{"formula": "La2SSeH2", "sg": "P-3m1", "xc": "DFT (PBEsol)", "V/N [A^3/atom]": 18.1}
{"formula": "BAl4Sb5", "sg": "Cm", "xc": "r2SCAN+rVV10+SOC", "computed electronic band gap [eV]": 0.41}
{"formula": "V2BiLaO8", "sg": "I-4m2", "xc": "r2SCAN meta-GGA", "bulk modulus K [GPa]": 120}
{"formula": "ordered PbS0.2Te0.8", "sg": "R-3m", "xc": "r2SCAN meta-GGA", "remark": "doubtful", "average electron effective mass [m_e]": 0.15}
{"formula": "CrAu2O2", "sg": "P-3m1", "case": "(0001) biaxial strain, ε∥ = +1%, ε⊥ = 0", "xc": "DFT-LDA", "remark": "doubtful: the k-mesh, or the interpolation on it, may be too coarse", "magnetic moment [μ_B/atom]": 0.54}
{"formula": "InGeGaTe3", "sg": "I4mm", "case": "+1% isotropic strain within the (100) plane", "xc": "r2SCAN meta-GGA", "lowest q = 0 optical phonon frequency ν_opt (minus sign if imaginary) [cm⁻¹]": -76.14}
{"formula": "Sn5Ge4C3", "sg": "Cm", "xc": "r2SCAN meta-GGA", "remark": "without LO-TO splitting", "highest-frequency Γ mode without LO–TO splitting [cm⁻¹]": 912}
{"formula": "ordered Hg0.6Zn0.4Te", "sg": "I-4m2", "xc": "PBE0", "computed electronic band gap [eV]": 1.22}
{"formula": "BiSr2SbO6", "sg": "R-3", "case": "under 2 GPa pressure", "xc": "r2SCAN meta-GGA", "V/N [A^3/atom]": 14.6}
{"formula": "ordered Ga0.25Al0.75N", "sg": "P3m1", "case": "uniaxial strain ∥ [0001]: +0.75%", "xc": "HSE06 hybrid DFT", "computed electronic band gap [eV]": 4.64, "experiment": "Ga0.25Al0.75N (alloy, wurtzite, P63mc): band gap 5.25 eV (film, 300 K, deep-UV photoluminescence)"}
{"formula": "Ca2PdNiZn", "sg": "Imm2", "case": "+3% biaxial strain in the (001) plane, other dimensions held", "xc": "r2SCAN meta-GGA", "computed electronic band gap [eV]": 0.00}
{"formula": "GaMoB4", "sg": "Immm", "xc": "HSE06 hybrid DFT", "remark": "without LO-TO splitting", "highest-frequency Γ mode without LO–TO splitting [cm⁻¹]": 987}
{"formula": "WSe3 (tungsten triselenide)", "sg": "Im-3", "xc": "r2SCAN meta-GGA", "V/N [A^3/atom]": 22.4}
{"formula": "InCa2KCl6", "sg": "R3", "case": "cell parameters taken from KCa2InBr6", "xc": "DD-r2SCANH", "computed electronic band gap [eV]": 6.71}
{"formula": "MoZrTaS6", "sg": "P3m1", "xc": "rVV10", "c33 [GPa]": 52.06, "c44 [GPa]": 8.99, "Poisson's ratio (Hill)": 0.288}
{"formula": "Ag2Pd", "sg": "P-3m1", "case": "cell parameters taken from PdZn2", "xc": "r2SCAN meta-GGA", "remark": "without LO-TO splitting", "highest-frequency Γ mode without LO–TO splitting [cm⁻¹]": 263}